We ran DFT-r2SCAN on Mo4Au3O12 (space group Im-3) and found that its density of states within about 0.4 eV of the Fermi level is 0.289 states/eV per atom. We ran DFT-PBEsol on TlSb₂Se (space group P1̄, #2) and found that its volume is 30.6 Å³/atom. We ran r2SCAN+D3(BJ) on WMoSSe3 (space group Pm) (-0.8% uniaxial strain along [010]) and found that its volume is 19.8 Å³/atom. When ScAg₅As (space group P4/mmm, #123) (using the ScPd₅As cell parameters) is calculated with DFT-PBEsol, the density of states within about 0.2 eV of the Fermi level is 0.507 states/eV per atom. When In₂Ga₂SSe₅ (space group P3̄m1, #164) is calculated with r2SCAN+D3(BJ), the lattice constant a is 3.800 Å, the lattice constant c is 18.77 Å, the density is 5.632 g/cm³ and the mean distance to the nearest neighbour is 2.605 Å. We ran PBEsol+D3 on Ga₂Te₂S₃ (space group C2/m, #12) (remark: doubtful: it relaxed to a cell whose proportions differ from the given one's by over 8%) and found that its electron effective mass is 0.30 m_e. When Ti₂FeIr₂PdZnGa (space group I2₁2₁2₁, #24) is calculated with DFT-HSE06, the density of states within about 0.4 eV of the Fermi level is 0.323 states/eV per atom, the spin polarisation near the Fermi level is 11.23 % and the largest spin moment on one atom is 2.639 μB. We ran DFT-HSE06 on Sn2MgO3 (space group Pmn21) (+2% biaxial strain in the (001) plane, other dimensions held) and found that its calculated smallest direct gap is 2.339 eV, its hole mass (harmonic mean over directions) is 0.628 m_e and its median energy of the optical transitions is 5.047 eV. We ran DFT-r2SCAN on kagome iron germanide (ε_[0001] = -1.5%, uniaxial) and found that its calculated band gap is 0.00 eV. In experiments on unstrained FeGe (hexagonal kagome (CoSn type), P6/mmm), the band gap is 0 eV (metallic, no gap). We ran r2SCAN+SOC on Ba₂RuCdN (space group P4/mmm, #123) (using the Ba₂RuZnN cell parameters) and found that its density of states within about 0.2 eV of the Fermi level is 0.497 states/eV per atom. We ran DFT-PBEsol on TiW₃Co₈ (space group P3m1, #156) and found that its magnetic moment is 0.04 μB/atom. When ScAl₂ (space group P6/mmm, #191) is calculated with revTPSS, the calculated band gap is 0.00 eV. Experiment gives ScAl2 (C15 (Cu2Mg type), Fd-3m) a band gap of 0 eV (a metal, no gap). When HfTe2 (space group P63mc) is calculated with r2SCAN+rVV10, the density of states within about 0.2 eV of the Fermi level is 0.189 states/eV per atom. We ran DFT-PBEsol on Ag₂CuNTe₄ (space group P4̄2₁m, #113) and found that its formation energy is 0.33 eV/atom. We ran r2SCAN-L on CoPt₂Cu₃ (space group Pmmm, #47) (+1% biaxial strain parallel to (001)) and found that its magnetic moment is 0.40 μB/atom. We ran DFT-r2SCAN on Ba₂BiO₃F (space group P4/nmm, #129) and found that its volume is 20.3 Å³/atom. We ran r2SCAN+D3(BJ) on InGa₇Te₃Se₅ (space group P3m1, #156) and found that its calculated band gap is 0.62 eV. We ran DFT-HSE06 on Na₂MgH₄ (space group I4/mmm, #139) and found that its calculated band gap is 4.52 eV. When MoTiSe₃Te (space group Cm, #8) is calculated with rev-vdW-DF2, the volume is 22.0 Å³/atom. When scandium phosphide (ScP) (space group Fm3̄m, #225) (using the GaP cell parameters) is calculated with DFT-HSE06, the calculated band gap is 0.00 eV. In experiments on unstrained ScP (Fm-3m), the band gap is 1.1 eV (p to d gap). We ran DFT-PBEsol on Y3Zn2Ga (space group P-3m1) and found that its lowest optical phonon at the zone centre (negative if imaginary) is 86.45 cm⁻¹. We ran LAK on Cs₂ScI₅ (space group P4/mmm, #123) (remark: doubtful) and found that its electron effective mass is 2.71 m_e. When BeCdHgTe₃ (space group P3m1, #156) is calculated with DFT-PBEsol (remark: without LO-TO splitting), the highest zone-center phonon is 462 cm-1. When SnPtS₄ (space group P2/m, #10) is calculated with DFT-HSE06 (remark: doubtful: it includes the strain energy of another functional's geometry), the formation energy is -0.45 eV/atom.